{"formula": "Sc3Ir2", "sg": "P-3m1, no. 164", "xc": "r2SCAN", "density [g/cm³]": 8.86, "energy above competing phases [meV/atom]": 31, "cohesive energy [eV/atom]": 6.18, "states at Fermi level [per eV per atom]": 0.68}
{"formula": "HfRuP", "sg": "P-62m", "xc": "r2SCAN", "volume [Å³ per atom]": 14.9}
{"formula": "MgMo3S4", "sg": "P1, no. 1", "case": "(1 0 0) face", "xc": "r2SCAN", "surface energy [J/m²]": 0.57}
{"formula": "Nb3P", "sg": "I-4", "xc": "r2SCAN", "volume [Å³ per atom]": 16.5}
{"formula": "BaMnF5", "sg": "P2_12_12_1, no. 19", "xc": "r2SCAN+U", "volume [Å³ per atom]": 14.2, "lab value": "volume = 14.30 Å³/atom (diffraction)"}
{"formula": "Cs4InI5", "sg": "I4, no. 79", "xc": "r2SCAN+rVV10", "formation energy [eV per atom]": -1.49}
{"formula": "MnAl6", "sg": "Cmcm, no. 63", "xc": "r2SCAN", "largest atomic moment [μB]": 1.63, "magnetisation [T]": 0.00, "size of the spin polarisation at Fermi level [%]": 0.00}
{"formula": "NdCrTeO6", "sg": "P-31c, no. 163", "xc": "r2SCAN+U", "shear modulus [GPa]": 70, "Young's modulus [GPa]": 182}
{"formula": "Th5Si6", "sg": "Cmmm, no. 65", "xc": "PBEsol", "magnetic moment [μB per atom]": 0.00}
{"formula": "LaCrSe3", "sg": "Pnma, no. 62", "xc": "r2SCAN", "largest atomic moment [μB]": 2.94, "magnetisation [T]": 0.00, "lead of parallel spins over the best other order [meV per magnetic atom]": -2}
{"formula": "Mg2CdTe3", "sg": "Cc", "xc": "r2SCAN", "volume [Å³ per atom]": 34.2}
{"formula": "NiVO4", "sg": "C2/m", "xc": "r2SCAN+U", "largest atomic moment [μB]": 1.67, "magnetisation [T]": 0.00, "lead of parallel spins over the best other order [meV per magnetic atom]": -1}
{"formula": "Pr2Ga", "sg": "Pnma", "xc": "r2SCAN", "bulk modulus [GPa]": 47}
{"formula": "Ba3Ru2O7", "sg": "I4/mmm, no. 139", "xc": "r2SCAN+DMFT at 600 K, paramagnetic", "largest instantaneous local moment along one axis by DMFT [μB]": 1.81, "paramagnet's largest lasting local moment along one axis by DMFT [μB]": 1.16, "gap of the paramagnet by DMFT [eV]": 0.0}
{"formula": "Sc7Tl3", "sg": "Immm, no. 71", "xc": "r2SCAN", "formation energy [eV per atom]": -0.33}
{"formula": "niobium monoxide", "sg": "Pm-3m, no. 221", "xc": "r2SCAN", "shear modulus [GPa]": 158, "Young's modulus [GPa]": 394}
{"formula": "LaSnBi", "sg": "Cmcm, no. 63", "case": "(1 5 0) face", "xc": "r2SCAN+rVV10", "work function [eV]": 3.87}
{"formula": "SrMg2(PO4)2", "sg": "P-3, no. 147", "xc": "HSE06", "calculated least direct gap [eV]": 6.69}
{"formula": "Ta4Fe3", "sg": "P6/mmm, no. 191", "xc": "r2SCAN with spin-orbit coupling in second variation", "orbital moment of the most magnetic atom in r2SCAN [μB]": 0.073}
{"formula": "gamma-trititanium pentoxide", "sg": "C2/c, no. 15", "xc": "r2SCAN", "density [g/cm³]": 4.35, "energy above competing phases [meV/atom]": 7, "states at Fermi level [per eV per atom]": 0.47, "lab value": "density = 4.35 g/cm³ (γ, monoclinic, X-ray density)"}
{"formula": "Y2MnFeO6", "sg": "P2_1/c, no. 14", "xc": "r2SCAN", "formation energy [eV per atom]": -2.91}
{"formula": "BaBS3", "sg": "P1", "xc": "AFQMC on cohesion (with the RPA's size correction)", "cohesive energy by AFQMC [eV per atom]": 4.68, "share of the cohesive energy that comes from correlation [%]": 33}
{"formula": "Br3Cl", "sg": "Amm2, no. 38", "xc": "rev-vdW-DF2", "magnetic moment [μB per atom]": 0.00}
{"formula": "Mn3W(PO4)6", "sg": "R3, no. 146", "xc": "r2SCAN+U", "largest atomic moment [μB]": 2.62, "magnetisation [T]": 0.08, "lead of parallel spins over the best other order [meV per magnetic atom]": -4}